{"formula": "μ-phase Ta₆Ni₇", "xc": "DFT (r2SCAN)", "volume per atom [A^3/atom]": 13.6}
{"formula": "LiZnGe₃", "sg": "Pmc2₁, #26", "case": "temperature: 1200, phases: melt", "xc": "DFT (r2SCAN)", "liquid density at 1200 K from ab initio molecular dynamics [g/cm^3]": 4.57, "electronic density of states at the Fermi level of the liquid at 1200 K from ab initio molecular dynamics [per eV and atom]": 0.35}
{"formula": "NiBe3O", "sg": "P-4m2", "xc": "DFT (PBEsol)", "volume per atom [A^3/atom]": 7.8}
{"formula": "CuCdSi₃As₅", "sg": "Fdd2, #43", "xc": "r2SCAN+rVV10", "magnetic moment per atom [Bohr magnetons per atom]": 0.00}
{"formula": "FeVO₃", "sg": "R32, #155", "xc": "r2SCAN+U", "volume per atom [A^3/atom]": 10.2}
{"formula": "α-PbO2-type manganese difluoride", "xc": "r2SCAN+U", "volume per atom [A^3/atom]": 12.9, "experiment": "MnF2 (P42/mnm): volume = 13.10 Å³/atom (diffraction)"}
{"formula": "Cs2PbCdSe4", "sg": "C2", "xc": "DFT (r2SCAN)", "formation energy from the elements [eV atom⁻¹]": -0.89}
{"formula": "BaMoAgP3", "sg": "P4/mmm", "xc": "DFT (r2SCAN)", "magnetic moment per atom [Bohr magnetons per atom]": 0.00}